Calculated properties

Q: What does PBEsol give for rock-salt ZrC in Fm-3m (+3% uniaxial strain along [110], other dimensions held)?
A: The electrical resistivity at 300 K is 18.5 micro-ohm cm.
Experimentally, unstrained ZrC (Fm-3m) has a resistivity of 70 μΩ cm (298 K).

Task: estimate the PET-OMAD-S (machine-learned potential) result for LaZn in Pm-3m (under 4 GPa).
Answer: mean atomic volume 23.2 Å³ per atom
Measurements on LaZn (Pm-3m) at ambient pressure find a volume of 26.37 Å³/atom (diffraction).

Q: What does GW (G0W0@PBE) give for TiPdGe in F-43m?
A: The theoretical energy gap is 0.82 eV.

Task: estimate the PBE result for CaNi2 in Fd-3m (constrained to the CaPd2 lattice).
Answer: magnetization M 0.11 μB/atom

Q: What does PBEsol+SOC give for AlBAs2 in P-4m2 (+2% biaxial strain in the (001) plane, other dimensions held) (remark: doubtful)?
A: The m_e* is 0.21 m0.

Task: estimate the PBEsol result for WVGe2Si2 in P4/mmm (remark: without LO-TO splitting).
Answer: top zone-centre optical mode 388 cm-1

Task: estimate the HSE06@PBE result for wurtzite ZnS in P63mc (-3% biaxial strain parallel to (0001)).
Answer: theoretical energy gap 3.44 eV
As measured, unstrained ZnS (2H, P63mc) has a band gap of 3.91 eV (2 K, gap at Gamma).

Q: What does PBEsol give for ordered Hf0.75Zr0.25N in P-6m2?
A: The lowest zone-centre optic mode frequency (negative when imaginary) is 93.90 cm-1, the phonon-limited basal-plane resistivity at 300 K is 26.66 micro-ohm cm, the 300 K lattice-scattering resistivity along c is 7.392 micro-ohm cm, the total EPC strength λ is 0.358 and the electron mean free path at 300 K is 9.498 nm.

Q: What does PBEsol give for CaZn2As2 in P-3m1 (constrained to the CaZn2Sb2 lattice)?
A: The avg. NN distance r_NN is 2.770 Å and the average As-site bond length (4 nearest neighbors) is 2.656 Å.

Q: What does PBEsol give for L12 Sc3In?
A: The DOS within ~0.2 eV of E_F is 1.774 states/eV per atom, the average Fermi velocity is 1.811 10⁵ m/s, the Drude plasma energy ħω_p averaged over directions is 3.178 eV and the direction-averaged resistivity scaling figure of merit (ρ_0λ) is 11.50 10⁻¹⁶ Ω m².

Task: estimate the PET-OMat-S (machine-learned potential) result for BeHgS2 in R3m (uniaxial [0001] strain of +3.6%, laterally clamped).
Answer: E_strain 12.19 meV per atom and uniaxial tensile stress (negative in compression) 5.276 GPa

Q: What does PBEsol give for AlBP2 in R3m (+1.6% uniaxial strain along [0001], other dimensions held)?
A: The avg. NN distance r_NN is 2.088 Å, the distance from boron to the closest atom in its first coordination shell is 1.983 Å and the maximum first-shell B–neighbour separation r_max is 2.116 Å.

Q: What does PW91 give for Ag in Fm-3m (-2% biaxial strain in the (001) plane)?
A: The DOS within ~0.2 eV of E_F is 0.260 states/eV per atom, the average Fermi velocity is 14.29 10⁵ m/s, the Drude plasma energy ħω_p averaged over directions is 9.294 eV, the ħω_p,ab is 9.290 eV, the Drude ħω_p (c-axis component) is 9.304 eV and the direction-averaged resistivity scaling figure of merit (ρ_0λ) is 8.308 10⁻¹⁶ Ω m².
As measured, unstrained Ag (Fm-3m) has a plasma energy of 9.2 eV (Drude plasma energy), a plasma energy of 9 eV and a plasma energy of 9.2 eV (Drude fit with constant interband permittivity).

Q: What does WC give for NiAs-type TiAs in P63/mmc?
A: The mean atomic volume is 17.4 Å³ per atom.

Task: estimate the PBEsol result for NaYSe2 in R-3m.
Answer: K_0 42 GPa

Task: estimate the PBE result for TiVRu2 in Fm-3m.
Answer: mean atomic volume 14.1 Å³ per atom

Task: estimate the GW (G0W0@PBE) result for LiYSe2 in R-3m.
Answer: theoretical energy gap 2.52 eV

Q: What does r2SCAN give for Ti2InGe in P63/mmc (remark: without LO-TO splitting)?
A: The top zone-centre optical mode is 303 cm-1.

Task: estimate the PBEsol result for Cu3Au in Fm-3m.
Answer: crystal density 12.48 g/cm3, avg. NN distance r_NN 2.558 Å, unit-cell parameter a 5.909 Å and average Cu-site bond length (8 nearest neighbors) 2.558 Å

Q: What does GW (G0W0@LDA) give for CsK2P in Fm-3m?
A: The theoretical E_g^dir is 1.976 eV.

Task: estimate the PET-OMAD-S (machine-learned potential) result for MgCdBeS3 in P3m1.
Answer: formation energy from the elements -0.95 eV per atom

Q: What does PBE give for Pd2CuIn in P-6m2 (on the lattice of Ag2CuIn)?
A: The theoretical energy gap is 0.00 eV.

Task: estimate the PW91+SOC result for tetragonal PbTiO3 (+0.8% biaxial strain parallel to (001)) (remark: doubtful: it relaxed to a cell whose proportions differ from the given one's by over 8%).
Answer: mean atomic volume 14.0 Å³ per atom
Experiment gives unstrained PbTiO3 (P4mm) a volume of 12.67 Å³/atom (158 K, diffraction).

Task: estimate the PET-OMAD-S (machine-learned potential) result for ordered SrSe0.75S0.25 in Pm-3m.
Answer: Hill-averaged shear modulus G_H 28.58 GPa, VRH Young's modulus 71.48 GPa, maximum phonon frequency at Γ (simulation cell) 166.8 cm-1, mixing energy relative to SrS and SrSe in the Fm-3m structure 9.388 meV per atom, Poisson's ratio ν_H in the Hill approximation 0.251 and longitudinal sound velocity v_l (polycrystalline) 4.398 km s⁻¹

Q: What does revPBE give for alpha-Hf (under 4 GPa) (remark: without LO-TO splitting)?
A: The top zone-centre optical mode is 114 cm-1.

Task: estimate the PW91 result for InTe in Fm-3m.
Answer: mean atomic volume 30.9 Å³ per atom
Experiment gives InTe (Fm-3m) a volume of 29.22 Å³/atom (diffraction).

Task: estimate the PBE result for Mo3Ag in Pm-3m (remark: without LO-TO splitting).
Answer: top zone-centre optical mode 226 cm-1

Q: What does LDA give for antiperovskite Sc3InC in Pm-3m?
A: The K_0 is 114 GPa.

Q: What does r2SCAN give for Ni3Ti2S2 in R-3m?
A: The mean atomic volume is 13.4 Å³ per atom.

Task: estimate the SevenNet-0 (machine-learned potential) result for CrB-type NbB in Cmcm (+0.5% uniaxial strain along [010]).
Answer: lowest zone-centre optic mode frequency (negative when imaginary) 130.7 cm-1

Q: What does r2SCAN give for V2C in P-3m1?
A: The mean atomic volume is 10.8 Å³ per atom.
In experiments on V2C (Pbcn), the volume is 10.99 Å³/atom (diffraction).

Q: What does MACE-MPA-0 (machine-learned potential) give for NaNGeO in R3m?
A: The Hill-averaged shear modulus G_H is 8.11 GPa, the VRH Young's modulus is 21.50 GPa, the single-crystal elastic constant C11 is 41.26 GPa, the single-crystal elastic constant C12 is 17.00 GPa, the single-crystal elastic constant C13 is 4.75 GPa and the single-crystal elastic constant C33 is 48.70 GPa.